Computed values

formula & symmetry & case & theory & remark & result & expt. \\
\hline
1T-molybdenum disulphide & P-3m1 & pressurized to 1 GPa & HSE06+D3(BJ) & - & calculated E_gap 0.00 eV & - \\
Co7Ir & P-6m2 & - & MACE-MPA-0 (machine-learned potential) & - & bulk modulus B_0 214 GPa & - \\
Br4 K1 Sb1 & C2/m & - & rev-vdW-DF2 & - & minimum optical phonon frequency ω_min at the Γ point (imaginary modes negative) -25.69 cm⁻¹ & - \\
Ba1 Cu2 Se2 & Pnma & +1.5% (001) biaxial strain & M06-HF & - & calculated E_gap 7.03 eV & unstrained Ba1 Cu2 Se2 (Pnma): band gap = 1.63 eV (diffuse reflectance) \\
Pb3CdSe2Te2 & R-3m & -1.5% biaxial strain in the (11-20) plane & DFT-r2SCAN & - & effective mass of electrons 0.16 m_0 & - \\
RuNiCo4 & C2/m & - & DFT-r2SCAN & doubtful: it includes the strain energy of another functional's geometry & E_f 0.34 eV atom⁻¹ & - \\
N4 Ta2 V1 W1 & P3m1 & - & r2SCAN+rVV10 & - & D(E) averaged from about 0.2 eV below to about 0.2 eV above E_F 0.244 states/eV per atom & - \\
Bi2 Mn6 Ni1 & P-62m & - & DFT-PBEsol & not the ground state & C13 55.03 GPa; C33 65.41 GPa; C44 39.56 GPa; largest on-site spin moment 3.358 μ_B; VRH Poisson's ratio 0.343; longitudinal sound speed in the polycrystalline material 3.270 km s⁻¹ & - \\
Mo2RhAl & P4/mmm & - & r2SCAN+rVV10 & - & D(E) averaged from about 0.2 eV below to about 0.2 eV above E_F 0.556 states/eV per atom; ⟨v_F⟩ 2.968 10⁵ m/s & - \\
Co4 Mn1 Ti1 & F-43m & - & DFT-PBEsol & - & longitudinal sound speed in the polycrystalline material 6.207 km s⁻¹; transverse elastic wave velocity in the polycrystal 3.369 km s⁻¹; Debye temperature from elastic constants 494.1 K & - \\
Ag1 Au1 Ba2 In1 & Pmmm & - & DFT-PBEsol & - & atomic volume 29.8 Å3/atom & - \\
Pd1 Pt1 Ru6 & Fm-3m & - & DFT (LDA) & - & D(E) averaged from about 0.2 eV below to about 0.2 eV above E_F 1.032 states/eV per atom & - \\
K3 Se1 Ta1 Te3 & R3m & - & DFT-HSE06 & - & calculated E_gap 2.06 eV & - \\
S2 Se1 Te1 W2 & Imm2 & - & DFT-r2SCAN & - & D(E) averaged from about 0.4 eV below to about 0.4 eV above E_F 0.464 states/eV per atom & - \\
Fe3Pd2Ni & Imma & +1.6% biaxial strain in the (001) plane & PET-OMat-S (machine-learned potential) & - & atomic volume 13.1 Å3/atom & - \\
Al1 Co3 Sc2 & R-3m & - & DFT (LDA) & - & D(E) averaged from about 0.2 eV below to about 0.2 eV above E_F 1.169 states/eV per atom & - \\